Calculated properties

According to G₀W₀@HSE06, diamond-cubic Ge (space group Fd-3m) (on the r2SCAN structure) has a computed minimum direct band gap of 0.99 eV. At the r2SCAN level, rock-salt VN (space group Fm-3m, No. 225) (remark: in its own antiferromagnetic order) shows a net magnetic moment μ of 0.00 μB per atom. According to LDA, zinc-blende HgSe has a zone-center transverse-optic mode frequency ωTO of 132 1/cm. As measured, it has a zone-centre TO phonon of 130 cm⁻¹ (zinc blende, 298 K, resonance Raman scattering). According to PBEsol, BaFeF₄ (space group Cmc2₁, No. 36) (remark: in its own antiferromagnetic order) has a net magnetic moment μ of 0.00 μB per atom. At the revPBE+D3 level, Er (space group P63/mmc) shows an isotropic shear modulus of 31.9 GPa, an isotropic Young's modulus of 77.5 GPa, a Poisson coefficient ν in the isotropic approximation of 0.216, a C11 of 87.9 GPa, a C12 of 25.1 GPa and a C13 of 22.2 GPa. Experimentally, Er (P63/mmc) has a shear modulus of 29.62 GPa (298 K, average of experimental values), a Young's modulus of 69.9 GPa (hcp, 298 K), a Poisson's ratio of 0.238 (hcp), a C11 of 86.34 GPa (hexagonal, single crystal, 298 K), a C12 of 30.5 GPa (hcp, single crystal, 298 K) and a C13 of 22.6 GPa (hexagonal, single crystal, 298 K). According to PET-MAD, Reuss's bound at 300 K, on a structure that the potential relaxed and DFT didn't, BeTe (space group F-43m) has a K0 of 53 GPa. As measured, it has a bulk modulus of 66.8 GPa. According to G₀W₀@HSE06, cubic BaSnO₃ (space group Pm-3m, No. 221) (geometry: r2SCAN) has a computed energy band gap of 3.42 eV. Experimentally, it has a band gap of 3.1 eV (perovskite). At the PBEsol level, FeSi₂ (space group Cmce, No. 64) shows an enthalpy of formation of -0.55 eV/atom. As measured, it has a formation enthalpy of -18.6 kcal/mol (298 K). At the r2SCAN level, zinc-blende ZnSe (space group F-43m, No. 216) shows a computed energy band gap of 1.85 eV. In the lab, ZnSe (F-43m) shows a band gap of 2.67 eV (zincblende). According to rVV10, Fe₃Al₂Si₄ (space group Cmcm, No. 63) has an enthalpy of formation of -0.33 eV/atom. At the vdW-DF3-opt2 level, delafossite CoPdO2 (space group R-3m) shows a C33 of 549 GPa, a C44 of 58.8 GPa and a C66 of 98.6 GPa. According to PBEsol, chalcopyrite CuInTe₂ has a cell volume per atom of 29.6 Å³/atom. In experiments on CuInTe2 (I-42d), the volume is 29.33 Å³/atom (diffraction). At the optB88-vdW level, zero-dimensional perovskite Cs4PbBr6 (space group R-3c) (remark: without LO-TO splitting) shows a highest Γ-point phonon frequency of 122 1/cm. When Cs4PbBr6 (R-3c) is measured, the highest zone-centre phonon is 126 cm⁻¹ (film, Raman spectroscopy). According to r2SCAN, Na₂WO₄ (space group Fd-3m, No. 227) (at the r2SCAN+rVV10 geometry) (remark: of the electrons alone, at long wavelengths) has a refractive index n of 1.66 and a Δn of 0.000. Measurements on it find a refractive index of 1.679 (powder, at 589 nm, grain immersion). According to B3LYP, GdFe₃(BO₃)₄ (space group R32, No. 155) has a C33 of 209 GPa, a C44 of 49.7 GPa and a C66 of 74.1 GPa. At the B3LYP level, alpha-SrTa₂O₆ shows an a of 11.173 Å, a lattice parameter b of 7.687 Å and a cell length c of 5.676 Å. Experiment gives it a = 11.013, b = 7.632, c = 5.621 Å (diffraction, on the paper's own axes). According to revPBE, NaVSi₂O₆ (space group C2/c, No. 15) has a V spin magnetic moment ms of 1.49 Bohr magnetons. At the HSEsol level, wurtzite InN (space group P63mc) shows a C33 of 249 GPa, a C44 of 56.0 GPa and a C66 of 62.3 GPa. Experiment gives InN (P63mc) a C33 of 265 GPa (film, grazing-incidence inelastic x-ray scattering), a C44 of 55 GPa (film, grazing-incidence inelastic x-ray scattering) and a C66 of 58 GPa (film, grazing-incidence inelastic x-ray scattering). According to PBE0, BaB₆ (space group Pm-3m, No. 221) has a computed minimum direct band gap of 1.04 eV. According to AM05, Yb (space group Fm-3m) has an a of 5.103 Å. Experiment gives Yb (Fm-3m) a = 5.46 Å (fcc, 298 K). At the HISS level, rock-salt RbBr (space group Fm-3m, No. 225) (at the r2SCAN+rVV10 geometry) shows a computed minimum direct band gap of 6.06 eV. Experimentally, it has a band gap of 7.4 eV (rocksalt). According to SCAN, CaGeO₃ perovskite (space group Pnma, No. 62) has a K0 of 194 GPa. Experiment gives it a bulk modulus of 194 GPa (GdFeO3-type perovskite, isothermal, from high-pressure compression). At the revPBE+D3 level, Cs₅P₅Se₁₂ (space group P-4, No. 81) shows an a of 13.776 Å and a cell length c of 7.566 Å. In the lab, it shows a = 13.968, c = 7.546 Å (292 K, diffraction). At the HSE06 level, MnPd (space group Pm-3m, No. 221) shows an enthalpy of formation of -0.72 eV/atom.